Calculations on substitutional Re on the Si site in A15 trimolybdenum silicide (space group Pm-3n, No. 223) (substitution level 1/8) with DFT-r2SCAN yield an a-axis lattice constant of 4.902 Å, a mean dopant-site bond length (CN = 12) of 2.766 Å and an atomic volume change ΔΩ/Ω0 of 1.072 %.
With DFT-PBEsol, we obtain for a neutral In vacancy (site 2 of 2) in Au12CuIn3 (space group P4/mmm) (32-atom cell) a density of states N(E) averaged over approximately EF ± 0.4 eV of 0.310 states/eV per atom.
With DFT (LDA), we obtain for As substituting for Si (site 1 of 7) in SnSi13 (space group Imm2) (1 in 26) a theoretical E_LUMO − E_HOMO of 0.000 eV.
With DFT-PBEsol, we obtain for RhCoNiAl3 (space group P4mm, No. 99) a density of states N(E) averaged over approximately EF ± 0.4 eV of 0.417 states/eV per atom, a near-EF spin polarization of 7.58 % and a largest single-site spin moment (m_max) of 0.458 μ_B.
With DFT-HSE06, we obtain for a neutral Zr vacancy defect (site 3 of 3) in Zr2S3 (space group C2/m, No. 12) (30-atom simulation cell, S-rich chemical potentials) (remark: doubtful: it includes the strain energy of another functional's geometry) an E_f of -1.83 eV.
With WC, we obtain for a (100) film of Pb4CdTe5 (about 8 Å thick ({322} on the underlying cubic axes), with S for the outermost Te) an E_vac − E_CBM of 4.07 eV.
Calculations on a neutral Zn-on-Ta antisite defect in TaCu2Zn3 (space group P4/mmm, No. 123) (calculated in a cell of 24 atoms) with DFT (LDA) yield a density of states N(E) averaged over approximately EF ± 0.4 eV of 0.357 states/eV per atom.
Calculations on a neutral Al vacancy defect (next to 6 Al, 2 Ru and 4 W) in W2RuCuAl4 (space group Pmm2, No. 25) (calculated in a cell of 32 atoms) with DFT-HSE06 yield a density of states N(E) averaged over approximately EF ± 0.4 eV of 0.326 states/eV per atom.
With DFT-PBEsol, we obtain for Ir substituting for Ti in BaTiO3 (space group Amm2) (12.5% Ir) an a-axis lattice constant of 3.963 Å, a cell parameter along the b axis of 5.633 Å, a lattice parameter c of 5.639 Å, a mean dopant-site bond length (CN = 6) of 2.006 Å and an atomic volume change ΔΩ/Ω0 of -0.779 %.
Calculations on a neutral Pt vacancy (site 1 of 4) in FePt9Cu2 (space group P4/mmm) (48-atom cell) with DFT-r2SCAN (remark: not the ground state) yield a density of states N(E) averaged over approximately EF ± 0.4 eV of 0.800 states/eV per atom, a near-EF spin polarization of -7.91 % and a largest single-site spin moment (m_max) of 3.568 μ_B.
With HLE17, we obtain for the neutral Ca self-interstitial in Ca3Mg3In8 (space group C2/m, No. 12) (calculated in a cell of 28 atoms) a density of states N(E) averaged over approximately EF ± 0.4 eV of 0.420 states/eV per atom.
With EV93, we obtain for wolframite-type gallium orthoniobate an electron effective mass of 1.12 m₀.
With DFT-HSE06, we obtain for substitutional Al on the Mo site in powellite (calcium molybdenum oxide) (12.5% Al-doped) a theoretical largest Eg near the Fermi energy of 2.233 eV, a theoretical E_LUMO − E_HOMO of 1.076 eV, a cell spin magnetic moment of 3 μ_B and a largest single-site spin moment (m_max) of 0.620 μ_B. Experiment gives undoped CaMoO4 (I41/a) a band gap of 3.87 eV (powder, optical band gap).
Calculations on a neutral Mn vacancy defect in Mn2GeI6 (space group P-31m, No. 162) (27-atom cell, chemical potentials of the pure elements) with DFT-r2SCAN (remark: not the ground state; doubtful: it includes the strain energy of another functional's geometry) yield an E_f of 2.96 eV.
Calculations on P substituting for O in calcite CaCO3 (space group R-3c) (1 in 24) with DFT-r2SCAN yield a theoretical largest Eg near the Fermi energy of 2.437 eV and a theoretical E_LUMO − E_HOMO of 1.482 eV.
Calculations on the (101) surface of RhAuIn4 (space group P4/mmm) (7.4 Å film) with SevenNet-0 (machine-learned potential) yield a surface energy of 0.50 J m⁻².